At the r2SCAN+U level, ZrMoO4 (I4_1/amd, #141) shows a volumetric mass density of 6.60 g/cc and an E_hull (compound itself excluded from the hull) of 46 meV atom⁻¹.
According to r2SCAN+rVV10, Ag2HgGeTe2Se2 (C2) has a heat of formation of -0.15 eV per atom.
At the r2SCAN+rVV10 level, KScS2 (R-3m, #166) shows an atomic volume of 22.7 Å^3/atom. As measured, it has a volume of 22.76 Å³/atom (292 K, diffraction).
According to r2SCAN+rVV10, HgInAlTe4 (I-4, #82) has a volumetric mass density of 6.03 g/cc, an E_hull (compound itself excluded from the hull) of -5 meV atom⁻¹ and a cohesive energy Ec of 2.85 eV per atom.
According to RPBE, the (001) surface plane of Ni3Sn4 (C2/m, #12) has an E_ads(O) from RPBE of 0.76 eV.
According to PET-MAD, on structures that it relaxed and DFT didn't, the (110) surface of MgGeAs2 (I-42d) (remark: on (110), with the saddle 0.79 eV below the gas) has a dissociative adsorption barrier of gas-phase H2S (MLIP, on MLIP-relaxed structures) of 0.00 eV.
According to GGA-PBEsol, HfNbC2 (R-3m, #166) has a volumetric mass density of 10.61 g/cc, an E_hull (compound itself excluded from the hull) of -6 meV atom⁻¹ and a density of states at the Fermi level of 0.31 per eV per atom.
At the r²SCAN level, GaV2O4 (I4_1/amd, #141) shows a largest site-resolved magnetic moment of 1.78 Bohr magnetons, a μ_0M_s of 0.00 T, an abs((N_↑ − N_↓)/(N_↑ + N_↓)) at EF of 0.00 % and an energy gain of the FM state over the most stable alternative spin configuration of -186 meV per magnetic atom.